{"formula": "NiAgCu2", "sg": "P-3m1", "xc": "PET-OMat-S (machine-learned potential)", "compression modulus [GPa]": 136}
{"formula": "CuAu-ordered Ga0.5Al0.5N", "xc": "LDA", "remark": "doubtful: it includes the strain energy of another functional's geometry", "formation energy from the elements [eV/atom]": -1.19}
{"formula": "Mn2SiO4", "sg": "Fd-3m", "xc": "rigid-ion Morse (force field)", "remark": "not the ground state", "GH [GPa]": 80.71, "VRH Young's modulus [GPa]": 205.5, "c11 [GPa]": 260.7, "c12 [GPa]": 96.16, "c44 [GPa]": 79.68, "Poisson's ratio (Voigt–Reuss–Hill average)": 0.273, "experimental value": "Mn2SiO4 (Pnma): shear modulus 54.5 GPa (300 K, isotropic average), Poisson's ratio 0.315 (300 K, isotropic, derived from measured elastic moduli)"}
{"formula": "MoPt2Si3", "sg": "Pmc21", "case": "[100] axis strained uniaxially by +1%", "xc": "PBEsol", "calculated band-gap energy [eV]": 0.00}
{"formula": "CdI2-type HfSe2", "xc": "PBE+D3(BJ)", "cell length a [Å]": 3.716, "c-axis lattice parameter [Å]": 6.075, "ρ [g/cm3]": 7.691, "mean NN distance [Å]": 2.669, "experimental value": "a = 3.744 Å (CdI2 type), density 7.46 g/cm³"}
{"formula": "YScSi2O7", "sg": "C2", "xc": "PBE", "remark": "doubtful: it includes the strain energy of another functional's geometry", "formation energy from the elements [eV/atom]": -3.18}
{"formula": "KNaH2Te2", "sg": "Pm", "case": "[010] axis strained uniaxially by +2.4%", "xc": "PBE", "volume per atom [A^3/atom]": 29.4}
{"formula": "InGaAlP3", "sg": "Imm2", "case": "+1.5% biaxial strain in the (001) plane", "xc": "GLLB-SC", "calculated direct gap Eg,dir [eV]": 2.254}
{"formula": "ordered Mg0.4Zn0.6S", "sg": "R3m", "case": "under biaxial strain of +3% in the (0001) plane, other dimensions fixed", "xc": "PBEsol", "mean NN distance [Å]": 2.385, "shortest center-to-vertex distance in the Mg coordination polyhedron [Å]": 2.444, "d_max from Mg to its first coordination shell [Å]": 2.485}
{"formula": "RbO3Cl", "sg": "R3m", "case": "[1-100] axis strained uniaxially by +1.6%", "xc": "PET-OMat-S (machine-learned potential)", "volume per atom [A^3/atom]": 20.2, "experimental value": "unstrained RbO3Cl (R3m): volume 17.51 Å³/atom (diffraction)"}
{"formula": "Hg2ZnSe3", "sg": "I-4m2", "xc": "Stillinger-Weber (force field)", "GH [GPa]": 20.79, "VRH Young's modulus [GPa]": 55.49, "c11 [GPa]": 91.18, "c12 [GPa]": 35.16, "c13 [GPa]": 43.59, "c33 [GPa]": 76.46}
{"formula": "tetragonal PbTiO3", "sg": "P4mm", "case": "under biaxial strain of +2.4% in the (001) plane, other dimensions fixed", "xc": "PBEsol", "εs": 124.5, "experimental value": "unstrained PbTiO3 (P4mm): static permittivity 190 (298 K)"}
{"formula": "PdCo3", "sg": "P-6m2", "xc": "MACE-MPA-0 (machine-learned potential)", "c44 [GPa]": 70.49, "Poisson's ratio (Voigt–Reuss–Hill average)": 0.302, "polycrystalline longitudinal elastic wave velocity vl [km/s]": 5.634, "speed of sound (shear waves, polycrystal) [km/s]": 3.000, "elastic-constant Debye temperature TD [K]": 433.5}
{"formula": "TiReS4", "sg": "P-6m2", "case": "lattice fixed to that of WReS4", "xc": "r2SCAN", "calculated band-gap energy [eV]": 0.00}
{"formula": "GeSi2N4", "sg": "P21/m", "case": "[010] axis strained uniaxially by -1.6%", "xc": "PBEsol", "d_max from N to its first coordination shell [Å]": 1.849, "mean strain normal to the load axis [%]": 0.311}
{"formula": "In3NSb2", "sg": "I-4m2", "xc": "PBE", "ρ [g/cm3]": 5.907, "mean NN distance [Å]": 2.572, "cell length a [Å]": 4.280, "c-axis lattice parameter [Å]": 18.48, "mean distance d_avg of the 4 nearest atoms from the N site [Å]": 2.347}
{"formula": "Zn6SnO8", "sg": "Fm-3m", "xc": "WC", "calculated band-gap energy [eV]": 1.21}
{"formula": "chalcopyrite CuGaSe2", "xc": "WC", "volume per atom [A^3/atom]": 22.2, "experimental value": "volume 21.76 Å³/atom (293 K, diffraction)"}
{"formula": "chalcopyrite CdSiAs2", "xc": "HSE06@PBE", "calculated direct gap Eg,dir [eV]": 1.279, "experimental value": "band gap 1.52 eV"}
{"formula": "rock-salt HgS", "case": "at 4 GPa", "xc": "PBEsol", "volume per atom [A^3/atom]": 19.6, "experimental value": "HgS (F-43m) at ambient pressure: volume 25.05 Å³/atom (diffraction)"}
{"formula": "cubic CsPbBr3", "sg": "Pm-3m", "case": "+1.5% shear strain between [110] and [001]", "xc": "CHGNet 0.3.0+D3(BJ) (machine-learned potential)", "lowest q = 0 optical phonon frequency ν_opt (minus sign if imaginary) [1/cm]": -25.64}
{"formula": "Sn2SiGeTe8", "sg": "Pmmm", "xc": "r2SCAN", "volume per atom [A^3/atom]": 32.8}
{"formula": "ScInSi2O7", "sg": "C2", "case": "-1% biaxial strain in the (010) plane", "xc": "PBE", "CBM effective mass [m0]": 0.55}
{"formula": "Sc2In2AlN5", "sg": "Imm2", "xc": "SevenNet-0 (machine-learned potential)", "volume per atom [A^3/atom]": 11.6}